{"compound": "rhombohedral ordered Ge0.6Si0.4", "space_group": "#166", "system": "under biaxial strain of +1.5% in the (0001) plane", "method": "PET-OMAD-S (machine-learned potential)", "volume [Å³ per atom]": 22.0}
{"compound": "monoclinic PbCd4Te2Se3", "space_group": "#8", "method": "mBEEF", "volume [Å³ per atom]": 33.5}
{"compound": "Rb2AgAuTe2", "space_group": "P-6m2", "method": "MACE-MPA-0 (machine-learned potential)", "volume [Å³ per atom]": 35.8}
{"compound": "InSb", "space_group": "P42/mnm", "method": "SCAN+rVV10", "volume [Å³ per atom]": 36.4, "measured": "InSb (F-43m): volume 33.98 Å³/atom (diffraction)"}
{"compound": "Co2Al2Ge", "space_group": "P-3m1", "method": "MACE-MPA-0 (machine-learned potential)", "volume [Å³ per atom]": 13.5}
{"compound": "Cu3NbSe3Te", "space_group": "R3m", "method": "r²SCAN", "volume [Å³ per atom]": 23.6}
{"compound": "tetragonal Mg4PdGa", "space_group": "#97", "method": "PBEsol", "volume [Å³ per atom]": 19.0}
{"compound": "monoclinic PbSi7", "space_group": "#8", "method": "PBEsol", "volume [Å³ per atom]": 22.0}
{"compound": "tetragonal BeF2", "space_group": "#122", "method": "optPBE-vdW", "volume [Å³ per atom]": 12.2, "measured": "BeF2 (P6222): volume 12.43 Å³/atom (diffraction)"}
{"compound": "GaAl2P3", "space_group": "P3m1", "system": "at 0.5 GPa", "method": "PET-MAD-S 1.6 (machine-learned potential)", "volume [Å³ per atom]": 20.3}
{"compound": "trigonal AuPd4In", "space_group": "#156", "method": "r2SCAN+SOC", "volume [Å³ per atom]": 16.4}
{"compound": "zircon-type ScVO4", "space_group": "I41/amd", "method": "PBEsol", "volume [Å³ per atom]": 11.6, "measured": "volume 11.72 Å³/atom (diffraction)"}
{"compound": "hexagonal Ge5C", "space_group": "#187", "method": "HISS", "volume [Å³ per atom]": 18.7}
{"compound": "CuBiOTe", "space_group": "P4/nmm", "system": "+1.5% uniaxial strain along [100]", "method": "HSE06", "volume [Å³ per atom]": 19.6}
{"compound": "CaCdZnTe2Se", "space_group": "C2", "method": "r²SCAN", "volume [Å³ per atom]": 33.1}
{"compound": "orthorhombic Ca2AgAuCu2Si4", "space_group": "#21", "method": "r2SCAN+D3(BJ)", "volume [Å³ per atom]": 17.2}